Computed values

According to SevenNet-l3i5 (machine-learned potential), Nb3Mo2WRu3Ni3 (P-1) has an atomic volume of 14.7 Å³/atom.
When Ga2O3 (C2/m) is measured, the volume is 10.44 Å³/atom (273 K, diffraction). According to GFN1-xTB (tight binding), beta-Ga2O3 (C2/m, monoclinic) has an atomic volume of 11.2 Å³/atom.
At the HSE06+D3 level, 1T-HfS2 (at 2 GPa) shows an atomic volume of 21.2 Å³/atom.
Experimentally, Cs2SnCl6 (Fm-3m) has a volume of 30.97 Å³/atom (diffraction). According to PET-OMAD-S (machine-learned potential), vacancy-ordered double perovskite Cs2SnCl6 (Fm-3m) has an atomic volume of 30.8 Å³/atom.
According to PET-OMat-S (machine-learned potential), ZnNiPtHf (F-43m, cubic) has an atomic volume of 15.4 Å³/atom.
According to r2SCAN meta-GGA, Ge3C4 (R3m, rhombohedral) has an atomic volume of 11.9 Å³/atom.
At the HSE06 hybrid DFT level, AgCs5Cl4 (I4/mmm, tetragonal) shows an atomic volume of 46.1 Å³/atom.
In the lab, unstrained InAgTe2 (I-42d) shows a volume of 33.02 Å³/atom (diffraction). At the DFT (PBEsol) level, InAgTe2 (I-42m, tetragonal) ((110) plane strained biaxially by +0.5%) shows an atomic volume of 33.2 Å³/atom.
At the HSE06 hybrid DFT level, Cu6Sc3In2Mg (Immm, orthorhombic) shows an atomic volume of 16.4 Å³/atom.
Experimentally, SrO (Fm-3m) has a volume of 17.19 Å³/atom (298 K, diffraction). At the TM level, SrO (P63/mmc, hexagonal) (relaxed from P63/mmc) shows an atomic volume of 20.4 Å³/atom.
According to PET-OMAD-S (machine-learned potential), SnSi5 (I-4m2, tetragonal) has an atomic volume of 22.1 Å³/atom.
At the r2SCAN meta-GGA level, SiGe7 (R3) shows an atomic volume of 20.7 Å³/atom.
At the r2SCAN+D3(BJ) level, PdGe2TeS4Se (P1, triclinic) shows an atomic volume of 21.4 Å³/atom.
Measurements on YAs (Fm-3m) find a volume of 24.21 Å³/atom (diffraction). According to DFT (PBEsol), rock salt YAs (Fm-3m, cubic) has an atomic volume of 23.8 Å³/atom.
According to r2SCAN meta-GGA, Au2ScAgSi2 (Amm2, orthorhombic) has an atomic volume of 17.6 Å³/atom.
At the PET-MAD-S 1.6 (machine-learned potential) level, ZnCuSr2 (R3m, rhombohedral) (uniaxially strained by +1.2% along [11-20]) shows an atomic volume of 33.2 Å³/atom.
According to GFN1-xTB (tight binding), ordered Al0.8Ga0.2P0.2As0.8 (R3m, rhombohedral) has an atomic volume of 21.9 Å³/atom.
At the r2SCAN+SOC level, Tl2PdBr6 (Fm-3m, cubic) shows an atomic volume of 30.3 Å³/atom.
According to HSE06+D3, Te2Se (P63mc, hexagonal) has an atomic volume of 29.8 Å³/atom.
At the vdW-DF3-opt1 level, AuCd3Ba2Ge4 (C222, orthorhombic) shows an atomic volume of 23.8 Å³/atom.
According to r2SCAN meta-GGA, Cs3FBr2 (P-3m1) has an atomic volume of 40.2 Å³/atom.
According to vdW-DF3-opt2, ordered Mg0.75Cd0.25Te0.25S0.75 (R3m, rhombohedral) has an atomic volume of 25.7 Å³/atom.
According to DFT-LDA, ZrCo2P2 (P-3m1) (at 1.5 GPa) has an atomic volume of 13.4 Å³/atom.
According to HSE06 hybrid DFT, Ag5F4Br (I4/m, tetragonal) has an atomic volume of 17.2 Å³/atom.